When trigonal Al₃Ga₂InSb₆ (space group P3m1, no. 156) is calculated with DFT (PBEsol), the volume is 29.8 A^3/atom.
When MgLaNi2Ga2 (space group P-3m1) is calculated with GAM, the volume is 18.7 A^3/atom.
When trigonal Zn₂BeTe₃ (space group P3m1, no. 156) is calculated with DFT-LDA, the volume is 25.0 A^3/atom.
When PbZnS2 (space group Pmn21) is calculated with DFT (PBEsol), the volume is 23.9 A^3/atom.
When orthorhombic PdWNbZr (space group Immm, no. 71) (+2% [010] uniaxial strain) is calculated with HSEsol, the volume is 16.9 A^3/atom.
When orthorhombic Hg₄SSe₂Te (space group Pmm2, no. 25) is calculated with PBEsol+U, the volume is 29.4 A^3/atom.
We ran r2SCAN meta-GGA on Ti4N3 (space group I4/mmm) and found that its volume is 10.7 A^3/atom.
We ran DFT (PBEsol) on orthorhombic WTiGe₂Si₂ (space group F222, no. 22) and found that its volume is 14.3 A^3/atom.
We ran TM on tetragonal In₂CuZr (space group P4/mmm, no. 123) and found that its volume is 18.9 A^3/atom.
We ran DFT (PBEsol) on Hg4Cu (space group I4/mmm) and found that its volume is 20.1 A^3/atom.
When rhombohedral AlCdSbSe (space group R3m, no. 160) (ε_biax = -2% in the (0001) plane) is calculated with r2SCAN meta-GGA, the volume is 28.2 A^3/atom.
When tetragonal SnLi₂MgTe₄ (space group I4̄, no. 82) is calculated with HISS+SOC, the volume is 32.7 A^3/atom.
When orthorhombic MgCaGe₃ (space group Pmn2₁, no. 31) is calculated with PET-OMAD-S (machine-learned potential), the volume is 24.2 A^3/atom.
Experiment gives unstrained Zr3N4 (I-43d) a volume of 10.94 Å³/atom (diffraction). When c-Zr₃N₄ (ε_biax = +1% in the (110) plane) is calculated with PET-OMat-S (machine-learned potential), the volume is 11.3 A^3/atom.
Experiment gives unstrained WSi2 (I4/mmm) a volume of 13.48 Å³/atom (diffraction). We ran DFT (PBEsol) on hexagonal WSi₂ (-1% [11̄00] uniaxial strain) and found that its volume is 13.2 A^3/atom.
When orthorhombic AgW₅ (space group Cmmm, no. 65) (ε_biax = +1% in the (001) plane) is calculated with EAM (force field), the volume is 16.6 A^3/atom.
When cubic Au₅Y (space group F4̄3m, no. 216) is calculated with AM05+U, the volume is 18.8 A^3/atom.
We ran PET-MAD-S 1.6 (machine-learned potential) on Hg4SSeTe2 (space group P3m1) and found that its volume is 31.7 A^3/atom.
We ran HSE06 hybrid DFT on W2RuPt (space group Pmmm) and found that its volume is 14.8 A^3/atom.
We ran r2SCAN meta-GGA on tetragonal GaInCu₂Se₄ (space group I4̄2m, no. 121) and found that its volume is 23.1 A^3/atom.
When tetragonal AgCu₃Cl₄ (space group I4̄2m, no. 121) (ε_biax = -0.8% in the (001) plane) is calculated with GFN1-xTB (tight binding), the volume is 22.2 A^3/atom.
Experimentally, ZnAgPO4 (P21/c) has a volume of 14.08 Å³/atom (296 K, diffraction). We ran HSE06 hybrid DFT on tetragonal ZnAgPO₄ (space group I4̄, no. 82) and found that its volume is 14.5 A^3/atom.
When cubic SnPb₇Te₈ (space group Fm3̄m, no. 225) is calculated with HSE06 hybrid DFT, the volume is 34.3 A^3/atom.
When tetragonal ZnIr₂Zr (space group P4/mmm, no. 123) is calculated with HSE12s, the volume is 15.4 A^3/atom.